DFT results

Compound & Space group & Theory & Magnetic moment [μ_B/atom] & measured \\
\hline
CsKCoBr4 & P21/m & r2SCAN+U+rVV10 & 0.0 & - \\
KNi3(CO3)4 & R32 & r2SCAN+U & 0.2 & - \\
K2NpO2Br4 & C2/m & r2SCAN+rVV10 & 0.0 & - \\
CsPdTc$_2$O$_8$ & C2/m, #12 & r²SCAN & 0.1 & - \\
BaEuCu$_2$P$_2$ & P-3m1, #164 & r²SCAN & 1.2 & - \\
Li$_6$CoBr$_8$ & Fm-3m, #225 & r2SCAN+U & 0.0 & - \\
TlAgMnBr4 & P21/m & r2SCAN+U+rVV10 & 0.0 & - \\
FrKN$_4$ & I4$_1$/amd, #141 & r²SCAN & 0.3 & - \\
CsNaVTe$_3$ & Cmcm, #63 & r2SCAN+rVV10 & 0.0 & - \\
ZnCrSnF$_6$ & Cc, #9 & r2SCAN+U & 0.4 & - \\
Mg$_3$CrN$_3$ & Cmcm, #63 & r²SCAN & 0.0 & - \\
CoPt$_3$ & P4/mmm, #123 & r²SCAN & 0.8 & Co0.25Pt0.75 (Pm-3m): saturation moment per atom = 0.7 μB \\
TiCuIn$_2$ & P4/mmm, #123 & r²SCAN & 0.0 & - \\
Rb$_5$Hg$_2$F$_{12}$ & C2/m, #12 & r²SCAN & 0.2 & - \\
La3AlSi2 & Pnma & r²SCAN & 0.0 & - \\
MnCo5Ga6 & Immm & r²SCAN & 0.0 & - \\